PBE0 predicts that Magnéli phase tetratitanium heptaoxide has a theoretical VBM–CBM gap of 2.21 eV. When Ti4O7 (phase not stated) is measured, the optical gap is 0.25 eV (low-temperature phase, approximate, optical absorption onset). PBE0 predicts that h-yttrium manganate in P6_3cm, #185 has a theoretical VBM–CBM gap of 3.40 eV. Experimentally, YMnO3 (P63cm) has an optical gap of 1.35 eV (powder, absorption edge). HSE06+D3 predicts that α-calcium tetraborate has a theoretical VBM–CBM gap of 7.68 eV. HSEsol gives calcite-type cadmium(II) carbonate a theoretical VBM–CBM gap of 4.76 eV. G₀W₀@PBE predicts that caesium tin iodide (CsSnI3) in Pnma, #62 (after r2SCAN+rVV10 structural relaxation) (remark: it relaxed far from the starting structure) has a theoretical VBM–CBM gap of 1.41 eV. revPBE predicts that potassium metaborate (KBO2) in R-3c, #167 has a theoretical VBM–CBM gap of 4.14 eV. G₀W₀@r2SCAN, plus r2SCAN's shift by spin-orbit coupling gives perovskite barium zirconium trisulfide (after r2SCAN+rVV10 structural relaxation) a theoretical VBM–CBM gap of 2.02 eV. In experiments on it, the band gap is 1.94 eV (powder). r2SCAN0 predicts that defect chalcopyrite zinc gallium sulfide has a theoretical VBM–CBM gap of 4.60 eV. HSEsol gives δ-dierbium trisulfide (remark: 4f levels left out) a theoretical VBM–CBM gap of 2.13 eV. Experimentally, Er2S3 (P21/m) has a band gap of 2.58 eV (monoclinic, single crystal). LC-ωPBE gives AgAsSe2 in R-3m, #166 (structure relaxed at the r²SCAN level) a theoretical VBM–CBM gap of 4.02 eV. Experiment gives AgAsSe2 (rocksalt (B1), Fm-3m) a band gap of 0.9 eV. HSE06+D3 predicts that alpha-calcium silicon nitride has a theoretical VBM–CBM gap of 4.94 eV. When CaSiN2 (Pbca) is measured, the optical gap is 4.5 eV (at an unstated temperature, by diffuse reflectance). HSE06+D3 gives ruthenia (RuO2) in Pa-3, #205 a theoretical VBM–CBM gap of 0.88 eV. Experiment gives RuO2 (phase not stated) a band gap of 0 eV (metallic, no gap). CAM-B3LYP gives ordered In0.5Al0.5P in I-42d, #122 (structure relaxed at the r²SCAN level) a theoretical VBM–CBM gap of 5.03 eV. As measured, In0.5Al0.5P (alloy, F-43m) has a smallest direct gap of 2.69 eV (film, 5 K). RPBE gives thallous telluride (Tl2Te) in C2/c, #15 (remark: it relaxed far from the starting structure) a theoretical VBM–CBM gap of 0.93 eV. an optimally tuned hybrid with spin-orbit coupling predicts that ZnB12O14(OH)10 in P2_1/c, #14 (after r2SCAN+rVV10 structural relaxation) has a theoretical VBM–CBM gap of 10.29 eV. AM05 gives spinel magnesium chromite a theoretical VBM–CBM gap of 1.54 eV. When MgCr2O4 (Fd-3m) is measured, the band gap is 3.1 eV (nanostructure). r2SCAN0 predicts that LiEuPSe4 in Ama2, #40 (after r2SCAN+rVV10 structural relaxation) has a theoretical VBM–CBM gap of 2.36 eV. In the lab, LiEuPSe4 (Ama2) shows an optical gap of 2.0 eV (at an unstated temperature). r2SCAN meta-GGA predicts that CaNb2O6 in Pbcn has a theoretical VBM–CBM gap of 4.22 eV. LAK predicts that Ga2SnGeS6 in Fdd2 (on the r2SCAN+rVV10 structure) has a theoretical VBM–CBM gap of 1.82 eV. evGW0 gives Ba2YGaTe5 in Cmc2_1, #36 (after r2SCAN+rVV10 structural relaxation) a theoretical VBM–CBM gap of 1.60 eV. Measurements on it find a band gap of 1.08 eV (powder, diffuse reflectance). r2SCAN meta-GGA predicts that galaxite (manganese(II) aluminate) has a theoretical VBM–CBM gap of 3.23 eV. LC-ωPBE gives dilithium metasilicate (Li2SiO3) in Cmc2_1, #36 (structure relaxed at the r²SCAN level) a theoretical VBM–CBM gap of 12.84 eV. HSE06 with spin-orbit coupling gives antifluorite dipotassium selenide (after r2SCAN+rVV10 structural relaxation) a theoretical VBM–CBM gap of 2.96 eV. an optimally tuned hybrid with spin-orbit coupling predicts that orthorhombic perovskite lanthanum gallium oxide (structure relaxed at the r²SCAN level) has a theoretical VBM–CBM gap of 5.97 eV. As measured, it has a band gap of 4.4 eV.